Calculated properties

## Ba1 Bi2 Mg2 (space group P$\bar{3}$m1)
DFT (r2SCAN) results
cell length a: 4.877 Å
c lattice constant: 8.295 Å
experimental value: a = 4.86, c = 8.22 Å (diffraction)

## beryllium dichloride (space group C2/c)
r²SCAN+D3(BJ) results
cell length a: 7.325 Å

## lanthanum yttriate (space group P3m1)
DFT (PBEsol) results
cell length a: 3.782 Å
c lattice constant: 5.918 Å
density: 6.246 g cm⁻³
mean NN distance: 2.309 Å
closest atom–atom distance: 2.202 Å

## Ge2 Sn1 (space group P$\bar{3}$m1)
DFT (PBE) results
cell length a: 4.292 Å
c lattice constant: 10.50 Å